First-principles data

According to DFT (r2SCAN), the (010) surface of KAuSe in Cmcm (16.3 Å film) has an EA of 2.32 eV.

At the MACE-MPA-0 (machine-learned potential) level, Mg4Zn3O7 in #160 shows a bulk elastic modulus of 161 GPa.

According to r2SCAN+SOC, a magnesium-for-calcium substitution in Ca2LaAl9 in #166 (1 out of 8) (remark: doubtful: it includes the strain energy of another functional's geometry) has a substitution energy of 1.12 eV.

At the HSEsol level, Rb2NaMnO4 (010) in #11 (slab thickness = 8.9 Å) shows an EA of 2.22 eV.

At the hybrid DFT (HSE06) level, Lu3ScH4O4Se4 in #8 shows an enthalpy of mixing ΔH_mix from the P21/m end members LuHOSe and ScHOSe of 4.048 meV/atom.

According to DD-RSH-CAM, Br substituting for S (site 2 of 3) in Cu2CdSiS4 in Pmn21 (1 in 16) has a calculated largest eigenvalue gap in the neighborhood of the Fermi level of 1.454 eV, a calculated gap between the highest occupied and lowest unoccupied levels of 1.187 eV, a total spin magnetic moment of the cell of 1 μ_B and a highest spin magnetic moment among all atomic sites of 0.267 μ_B. Measurements on undoped Cu2CdSiS4 (wurtz-stannite, Pmn21) find a band gap of 2.45 eV (300 K, indirect).

According to r2SCAN+D4, CsK2Br3 in #71 has a volume per atom of 40.0 Å3/atom.

At the r2SCAN+D3(BJ) level, W4S3Se5 in #6 shows a unit cell dimension a of 5.626 Å, a cell length b of 3.249 Å, a c lattice constant of 12.83 Å and a β (conventional cell) of 90.02 deg.

At the HISS level, a sheet of Hf3S4Se2 shows a calculated largest eigenvalue gap in the neighborhood of the Fermi level of 2.246 eV and a calculated gap between the highest occupied and lowest unoccupied levels of 2.246 eV.

At the rMS-RPBEl level, Zr2Si (dizirconium silicide) in #189 shows a DOS within ~0.2 eV of EF of 0.697 states/eV per atom.

At the MACE-MPA-0 (machine-learned potential) level, a lead-for-silicon substitution in Hf3Si2 in #127 (1 out of 12) shows a substitution energy of 2.82 eV.

According to DFT (r2SCAN), BaZrPd2Sb2 in #164 has a unit cell dimension a of 4.581 Å, a c lattice constant of 8.236 Å, a volumetric mass density of 7.598 g/cm³, a ⟨dNN⟩ of 2.884 Å and a minimum atomic pair distance r_min of 2.728 Å.

At the DFT (r2SCAN) level, Heusler MnPd2In shows a DOS within ~0.2 eV of EF of 0.408 states/eV per atom, a mean magnitude of the group velocity on the Fermi surface of 8.581 10⁵ m/s, a spin polarization near the Fermi level of -17.30 % and a highest spin magnetic moment among all atomic sites of 4.311 μ_B. In the lab, it shows an ordered moment of 4.3 μB (powder, for Mn, neutron diffraction).

According to OFR2, BaMgAu in P4/nmm has a DOS within ~0.2 eV of EF of 0.720 states/eV per atom.

According to PET-OMat-S (machine-learned potential), Na2TlAs in #11 has a lowest ω_opt(Γ) (< 0 if imaginary) of 30.86 cm-1.

At the r2SCAN+rVV10 level, a germanium-for-titanium substitution in tetragonal strontium titanate (1 out of 8) shows a substitution energy of 4.71 eV.

At the DFT (PBEsol) level, a (110) film of Sc3Pd2Zn (about 9 Å thick, with Cu for the outermost Pd) shows a work function of 3.58 eV.

According to DFT (PBEsol), Cd substituting for Sn in PtPd9Sn2 in P4/mmm (1 in 4) has a substitution energy of 0.91 eV.

According to DFT (PBEsol), SnSeTe (010) in #62 (slab thickness = 8.0 Å) has a surface energy γ of 0.26 J m-2.

According to DFT (PBEsol), a tellurium-for-chlorine substitution in Rb2KRhCl6 in #164 (1 out of 18) has a total spin magnetic moment of the cell of 1 μ_B and a highest spin magnetic moment among all atomic sites of 0.360 μ_B.

According to HISS, a manganese-for-vanadium substitution in a sheet of VTe4 (1 out of 4) (remark: doubtful: the moment doesn't fit the electron count, so bands are partly filled on this k-mesh) has a calculated gap between the highest occupied and lowest unoccupied levels of 0.000 eV, a total spin magnetic moment of the cell of 7 μ_B and a highest spin magnetic moment among all atomic sites of 4.588 μ_B.

At the PET-MAD-S 1.6 (machine-learned potential) level, AgInGa4Te8 in #5 shows an E_f of -0.42 eV per atom.

According to MS-B86bl, a magnesium-for-molybdenum substitution in VMoO5 (vanadyl molybdate) in #85 (1 out of 4) has a total spin magnetic moment of the cell of 0.000 μ_B and a highest spin magnetic moment among all atomic sites of 0.000 μ_B.

At the r2SCAN+rVV10 level, an aluminum-for-cobalt substitution in Zr5CoPb3 in #193 (1 out of 4) shows a substitution energy of -0.69 eV.